| formula | space group | case | method | remark | result | experiment |
|---|---|---|---|---|---|---|
| Zr5Al2C3 | R-3m, #166 | under biaxial strain of -4.5% in the (0001) plane, other dimensions fixed | SevenNet-l3i5 (machine-learned potential) | - | E(ε) − E(0) 80.11 meV/atom; mean in-plane stress (negative in compression) -19.15 GPa | - |
| Mn3SnC | Pm-3m | - | RPBE | - | mean density of states in a window of roughly ±0.2 eV centred on E_F 0.722 states/eV per atom; spin polarisation near the Fermi level -38.99 %; highest spin moment of any atom 1.037 μ_B | ordered moment 2.4 μB (cubic antiperovskite, powder, for Mn, neutron diffraction) |
| calcite-type GaBO3 | R-3c, #167 | - | DFT-r2SCAN | - | Hill-averaged shear modulus G_H 117.1 GPa; VRH Young's modulus 297.4 GPa; C11 457.3 GPa; C12 166.5 GPa; C13 112.6 GPa | - |
| AlB4P5 | R3m | - | DFT-PBEsol | - | ΔH_f -0.3 eV/atom | - |
| hcp Fe | - | - | EAM (force field) | - | Hill-averaged shear modulus G_H 27.82 GPa; VRH Young's modulus 76.50 GPa; C11 142.8 GPa; C12 115.4 GPa; C13 48.50 GPa; C33 208.5 GPa | Fe (Im-3m): shear modulus 80 GPa (average value for common material); Fe (α, Im-3m): Young's modulus 210 GPa (293 K) |
| HfSiP2Cl2 | Pm, #6 | at p = 0.5 GPa | r2SCAN+D3(BJ) | - | computed E_g^dir 0.904 eV | - |
| rutile SnO2 | P42/mnm | +2% biaxial strain in the (001) plane, other dimensions held | PBE+D3(BJ) | doubtful: the gap is so narrow that the bands may be crossed or inverted | computed band gap E_g 0.1 eV | unstrained SnO2 (P42/mnm): band gap 3.6 eV (0 K) |
| CdZnSSe | Pmm2, #25 | (010) plane strained biaxially by +2% | DFT-PBEsol | - | computed E_g^dir 0.868 eV | Cd0.5Zn0.5S0.5Se0.5 (wurtzite, P63mc): band gap 2.43 eV (film, 300 K, optical transmission) |
| Sc2CO | R3m | - | DFT-PBE | - | computed E_g^dir 1.137 eV | - |
| SiGe | Imm2 | -0.75% biaxial strain in the (100) plane | DFT-PBEsol | - | E(ε) − E(0) 1.502 meV/atom; mean in-plane stress (negative in compression) -1.431 GPa | - |
| In3GaAl2Sb6 | Cm, #8 | - | DFT-PBEsol | - | volume per atom 32 Å³ per atom | - |
| KF | Fm-3m | +1% uniaxial strain along [001] | DFT-PBEsol | without LO-TO splitting | highest phonon wavenumber at q = 0 (without LO–TO splitting) 186 1/cm | unstrained KF (Fm-3m): highest zone-centre phonon 185.8 cm⁻¹ |
| La2Pd3IrGa4 | P4mm | - | AM05 | - | mean density of states in a window of roughly ±0.2 eV centred on E_F 0.838 states/eV per atom | - |
| MnFePt3Ni3 | P-4m2 | +3% biaxial strain in the (001) plane | DFT-PBE | - | mean density of states in a window of roughly ±0.2 eV centred on E_F 0.673 states/eV per atom; spin polarisation near the Fermi level -28.62 %; highest spin moment of any atom 3.722 μ_B; E(ε) − E(0) 16.84 meV/atom; mean in-plane stress (negative in compression) 6.442 GPa | - |
| Y2Cl3 | C2/m, #12 | - | DFT-PBE | doubtful | harmonic mean of the directional hole effective masses 3.173 m₀ | - |
| InTe | P6_3/mmc, #194 | - | PBEsol+D3(BJ) | - | total energy with respect to the C2/m structure 40.29 meV/atom | - |
| beta-Y2Si2O7 | - | -0.5% [001] uniaxial strain | DFT-PBE | - | E(ε) − E(0) 0.138 meV/atom; uniaxial stress (tension positive) -0.600 GPa | - |
| Pb2Ge5Si5 | P3m1 | +1.6% biaxial strain in the (0001) plane, other dimensions held | DFT-r2SCAN | - | mean NN distance 2.446 Å; shortest Si nearest-neighbour distance 2.403 Å; distance from Si to its farthest first-shell neighbor 2.607 Å | - |
| HfZrS4 | P-3m1, #164 | -3% [1-100] uniaxial strain | DFT-PBEsol | - | average electron effective mass 0.47 m₀ | - |
| Co3Pt2Pd2 | I4/mmm, #139 | - | EAM (force field) | doubtful: it relaxed to a cell whose proportions differ from the given one's by over 8% | volume per atom 13 Å³ per atom | - |
| wurtzite InN | P63mc | +1.5% biaxial strain in the (10-10) plane | DFT-PBE | - | E(ε) − E(0) 4.348 meV/atom; mean in-plane stress (negative in compression) 3.075 GPa | - |
| BaSrTi2O6 | P4/mmm, #123 | - | DFT-PBE | - | volume per atom 13 Å³ per atom | - |
| Mg7ZnO8 | P2/m | +1.5% biaxial strain in the (010) plane | DFT-PBE | - | computed E_g^dir 3.436 eV | - |
| Ga3AlP2As2 | Cm, #8 | -0.75% [001] uniaxial strain | PET-OMat-S+D3(BJ) (machine-learned potential) | - | volume per atom 21 Å³ per atom | - |